Calculated properties

1. K2NiF4-type Sr2VO4, +1% biaxial strain in the (001) plane: DFT (LDA) density of states N(E) averaged over approximately EF ± 0.2 eV 0.371 states/eV per atom, spin polarization P close to the Fermi level 78.65 %, maximum spin magnetic moment on a single atom 0.690 μ_B
2. Ti2WMoS2Se6 in Pmm2, +1% biaxial strain in the (010) plane: rVV10 volume per atom 22 A^3/atom
3. ordered Mg0.75Zn0.25O in C2/m, +1.6% biaxial strain in the (010) plane, other dimensions held: DFT-PBEsol theoretical electronic band gap 3.0 eV
4. Ni3Sb in Pm-3m: WC density of states N(E) averaged over approximately EF ± 0.2 eV 0.901 states/eV per atom, Fermi velocity averaged over the Fermi surface 2.719 10⁵ m/s
5. Cd3WN4 in I-42m: B3PW91 theoretical smallest valence-to-conduction band gap at the same k-point 3.237 eV
6. Sr2PtTeO6 in C2/m: DFT-PBEsol lowest Γ-point phonon frequency excluding acoustic modes (imaginary reported as negative) 103.8 cm^-1, direction-averaged optical dielectric constant 5.094, average lattice thermal conductivity at 300 K 7.366 W/(m·K), κl,avg (300 K, no isotope scattering) 7.393 W/(m·K), directionally averaged long-wavelength refractive index 2.257
7. wolframite-type magnesium tungstate in P2/c, +2% biaxial strain in the (001) plane, other dimensions held: SCAN+rVV10 theoretical smallest valence-to-conduction band gap at the same k-point 3.759 eV [lab value: unstrained MgWO4 (wolframite, P2/c): band gap 4.06 eV (direct, optical absorption)]
8. Cs3Rb2CuSb2 in R-3m: HISS theoretical smallest valence-to-conduction band gap at the same k-point 2.103 eV
9. LuAuF6 in R-3: SevenNet-l3i5 (machine-learned potential) (remark: doubtful: it relaxed to a cell whose proportions differ from the given one's by over 8%; without LO-TO splitting) maximum zone-center phonon frequency (no LO-TO splitting) 497 cm^-1
10. SrAsPN4 in Cc: DFT-PBEsol (remark: without LO-TO splitting) maximum zone-center phonon frequency (no LO-TO splitting) 1017 cm^-1
11. ordered Sn0.3Si0.7 in I-4m2, -1.5% biaxial strain in the (001) plane, other dimensions held: DFT-r2SCAN average nearest-neighbor distance ⟨dNN⟩ 2.445 angstrom, shortest Si–neighbor distance in the first coordination shell 2.378 angstrom, maximum first-shell Si–neighbour separation r_max 2.538 angstrom
12. BaSrCaFeO5 in Imm2, at 4 GPa: DFT-PBEsol lattice parameter a 3.735 angstrom, b-axis lattice constant 5.712 angstrom, c-axis lattice parameter 11.05 angstrom, density 5.645 g/cc, average nearest-neighbor distance ⟨dNN⟩ 2.092 angstrom, shortest Ba–neighbor distance in the first coordination shell 2.762 angstrom
13. CaRh2Zn2B in P4/mmm: TPSS volume per atom 16 A^3/atom
14. SrO2 (strontium peroxide) in Cmcm: DFT-PBEsol volume per atom 17 A^3/atom [lab value: SrO2 (I4/mmm): volume 13.76 Å³/atom (diffraction)]
15. AlS (aluminum monosulfide) in Pnnm: DD-r2SCANH theoretical smallest valence-to-conduction band gap at the same k-point 3.133 eV
16. Cu2GeSe2Te in Imm2: DFT-PBEsol enthalpy of formation -0.2 eV atom⁻¹